First-principles data

When W3FeV4 in No. 229 is calculated with OFR2, the volume is 13.6 Å³/atom.
We ran r2SCAN+rVV10 on BiMgSbF12 in No. 1 (-1.5% biaxial strain parallel to (001)) and found that its volume is 12.7 Å³/atom.
Measurements on NiSb2 (Pnnm) find a volume of 19.00 Å³/atom (diffraction). When NiSb2 in No. 58 is calculated with PBEsol, the volume is 20.6 Å³/atom.
We ran PET-MAD-S 1.6 (machine-learned potential) on Ga3AlAs2Sb2 in P3m1 (-1% biaxial strain in the (11-20) plane) and found that its volume is 25.5 Å³/atom.
Experiment gives unstrained BN (F-43m) a volume of 5.91 Å³/atom (diffraction). When BN in No. 216 (uniaxial strain ε = +2.4% along [001]) is calculated with PBEsol+D3, the volume is 6.0 Å³/atom.
When HgLiBr3 in No. 12 is calculated with r2SCAN+D3(BJ), the volume is 28.9 Å³/atom.
When RhCoNb10 in No. 12 is calculated with r2SCAN, the volume is 16.9 Å³/atom.
We ran r2SCAN on ScAl2N3 in P3m1 (at 4 GPa) and found that its volume is 11.5 Å³/atom.
When HfCo2Si2 in No. 139 is calculated with r2SCAN+SOC, the volume is 13.1 Å³/atom.
When Al5Ga2P7 in No. 160 is calculated with GFN1-xTB (tight binding), the volume is 21.7 Å³/atom.
We ran rev-vdW-DF2 on PtLi2Sb in No. 216 and found that its volume is 16.3 Å³/atom.
We ran LDA on In2Ga2AsP2Sb in P2 (+1% biaxial strain in the (100) plane) and found that its volume is 25.1 Å³/atom.